WC-type niobium nitride (-0.5% isotropic strain within the (0001) plane) was studied in DFT (LDA), where its volume equals 10.4 Å³ per atom. When unstrained NbN (P-6m2) is measured, the volume is 10.44 Å³/atom (diffraction). Within DFT (PBE), VWSi4 (C2/m) (+3% biaxial strain in the (001) plane, other dimensions held) is found to have a density of states within about 0.2 eV of the Fermi level of 0.354 states/eV per atom, an energy relative to the unstrained cell of 33.34 meV/atom and a mean in-plane stress, positive in tension of 12.56 GPa. Within PET-OMAD-S (machine-learned potential), ZnAlPS (R3m, No. 160) (remark: without LO-TO splitting) is found to have a highest zone-center phonon frequency of 454 cm⁻¹. BC8 carbon was studied in DFT (PBEsol), where its density equals 3.616 g/cm³, its mean distance to the nearest neighbour equals 1.455 Å, its lattice constant a equals 4.452 Å and its mean distance from the C site to its 4 nearest neighbours equals 1.579 Å. Experimentally, C (lonsdaleite, P63/mmc) has a density of 3.51 g/cm³. ordered Ge₀.₁₂₅Sn₀.₈₇₅ (P4̄3m, No. 215) was studied in PW91, where its volume equals 35.1 Å³ per atom. LaCuS2 (P21/c) was studied in DFT (PBEsol), where its lattice constant a equals 6.502 Å, its lattice constant b equals 7.235 Å, its lattice constant c equals 6.833 Å, its density equals 5.561 g/cm³, its mean distance to the nearest neighbour equals 2.448 Å and its β of the conventional cell equals 97.93 °. As measured, LaCuS2 (P21/c) has a = 6.619, b = 7.31, c = 6.926 Å (diffraction, on the paper's own axes) and a density of 5.3 g/cm³ (monoclinic, single crystal, X-ray density). P-Ti₃AlC (P = 6 GPa) was studied in SevenNet-0 (machine-learned potential), where its volume equals 13.9 Å³ per atom. ordered Si₀.₅Ge₀.₅ (P6₃mc, No. 186) (-1.5% isotropic strain within the (112̄0) plane) was studied in DFT (PBEsol), where its lattice constant a equals 3.885 Å, its lattice constant c equals 12.69 Å, its density equals 3.988 g/cm³, its mean distance to the nearest neighbour equals 2.373 Å, its shortest distance from Si to its first shell of neighbours equals 2.359 Å and its longest distance from Si to its first shell of neighbours equals 2.397 Å.